First-principles data

AM05 run on fluorite-type cobalt disilicide, biaxial ε∥ = -0.75%, (111) plane finished: DOS within ~0.2 eV of EF = 0.333 states/eV per atom, mean Fermi speed = 7.637 10⁵ m/s
PET-MAD-S 1.6 (machine-learned potential) run on NiAs-type AuSn (remark: without LO-TO splitting) finished: highest-frequency Γ mode without LO–TO splitting = 160 cm-1
DFT (PBE) run on tetragonal La2ScTiO6 (P4/mmm), P = 3 GPa finished: cell length a = 5.645 angstrom, lattice parameter c = 3.998 angstrom, crystal density = 6.081 g/cm^3, mean NN distance = 2.139 angstrom, minimum first-shell distance around O = 1.949 angstrom, longest center-to-vertex distance in the O coordination polyhedron = 2.043 angstrom
PBE+D3(BJ) run on trigonal ordered W0.5Mo0.5S2 (P-3m1), biaxial ε∥ = +1%, (0001) plane finished: cell length a = 3.182 angstrom, lattice parameter c = 24.11 angstrom, crystal density = 6.408 g/cm^3, mean NN distance = 2.410 angstrom, minimum first-shell distance around W = 2.414 angstrom, longest center-to-vertex distance in the W coordination polyhedron = 2.414 angstrom
r2SCAN meta-GGA run on monoclinic ordered Cd0.25Zn0.75Se0.5Te0.5 (Pm), biaxial ε∥ = +1.2%, (001) plane finished: V/N = 27.4 Å3/atom
DFT (PBEsol) run on WO3 (Pm-3m) (remark: doubtful) finished: orientationally averaged effective hole mass (harmonic average) = 1.693 m_e
DFT (PBE) run on greenockite (cadmium sulfide), biaxial ε∥ = +1%, (0001) plane finished: V/N = 26.2 Å3/atom [measured: unstrained CdS (P63mc): volume = 25.12 Å³/atom (diffraction)]
MS2 run on Cs6CdZnCl10 (I-42m) finished: theoretical band-gap energy = 4.47 eV
GFN1-xTB (tight binding) run on Ag (Fm-3m) finished: V/N = 18.9 Å3/atom [measured: volume = 16.87 Å³/atom (diffraction)]
DFT-LDA run on monoclinic WReS3Se (Cm) (remark: doubtful: it includes the strain energy of another functional's geometry) finished: ΔHf = -0.77 eV atom⁻¹
DFT (PBE) run on CuCo2AlO4 (C2/m), -0.75% biaxial strain in the (001) plane finished: theoretical band-gap energy = 0.00 eV
r2SCAN meta-GGA run on orthorhombic Zr5CrN6 (Pmmm), lattice fixed to that of Zr5TiN6 finished: net spin moment = 0.23 μB per atom
PBE+D3(BJ) run on monoclinic ordered InGa0.5Al0.5O3 (Cm) (remark: doubtful: it includes the strain energy of another functional's geometry) finished: ΔHf = -1.92 eV atom⁻¹
DFT (PBEsol) run on rhombohedral Ge2ZrSnO6 (R3m), biaxial ε∥ = -1%, (10-10) plane (remark: doubtful) finished: orientationally averaged effective hole mass (harmonic average) = 1.982 m_e
DFT (PBEsol) run on rhombohedral cadmium titanate, biaxial ε∥ = -1%, (0001) plane finished: (0001) out-of-plane strain = 1.029 %
DFT (PBEsol) run on tetragonal ordered In0.5Ga0.5N (P-4m2) finished: cell length a = 3.336 angstrom, lattice parameter c = 4.784 angstrom, crystal density = 6.628 g/cm^3, mean NN distance = 2.014 angstrom, minimum first-shell distance around Ga = 1.972 angstrom, longest center-to-vertex distance in the Ga coordination polyhedron = 1.972 angstrom
DFT (PBEsol) run on wurtzite AlN (P63mc), +2.4% uniaxial strain along [11-20] finished: lowest zone-centre optic mode frequency (negative when imaginary) = 235.1 cm-1, mean electronic dielectric constant ε∞ = 4.590 [measured: unstrained AlN (P63mc): electronic permittivity = 4.6]
DFT (PBE) run on LiAgMn2O4 (P2/m), no spin finished: V/N = 10.9 Å3/atom
PET-OMat-S (machine-learned potential) run on hexagonal zirconium carbide (ZrC) (P6_3/mmc) finished: V/N = 13.1 Å3/atom [measured: ZrC (Fm-3m): volume = 12.98 Å³/atom (298 K, diffraction)]
DFT (PBE) run on orthorhombic KScTi2O6 (Amm2) finished: V/N = 12.3 Å3/atom
DFT (PBE) run on orthorhombic lithium tetrafluoroborate (LiBF4) (Cmcm) (remark: doubtful) finished: orientationally averaged effective hole mass (harmonic average) = 5.492 m_e
DFT (PBE) run on orthorhombic LiCaAlP2 (Pmmm), biaxial ε∥ = -2.25%, (001) plane finished: V/N = 23.7 Å3/atom
DFT (PBEsol) run on rhombohedral ordered Cd0.75Hg0.25Se (R3m) finished: V/N = 28.4 Å3/atom
DFT (PBEsol) run on trigonal BaSrHgP2 (P3m1) finished: DOS within ~0.2 eV of EF = 0.115 states/eV per atom